Calculated properties

r2SCAN+rVV10 run on ZrF4 [C2/m], no spin finished: mean atomic volume = 11.5 A^3/atom; vs lab value: ZrF4 (P42/m): volume 12.04 Å³/atom (293 K, diffraction)
r2SCAN+U run on Mg5V3O8 [R-3m] finished: magnetization M = 0.00 μB/atom
r2SCAN+rVV10 run on TaNbSb2 [C2/m] finished: D_calc = 10.07 g/cm^3, E_hull (compound itself excluded from the hull) = 48 meV atom⁻¹, energy of cohesion = 5.43 eV per atom, total DOS at the Fermi energy = 0.39 per eV per atom
r2SCAN+rVV10 run on MoGe [P4/mmm], no spin finished: D_calc = 9.29 g/cm^3, energy of cohesion = 5.12 eV per atom, total DOS at the Fermi energy = 0.305 per eV per atom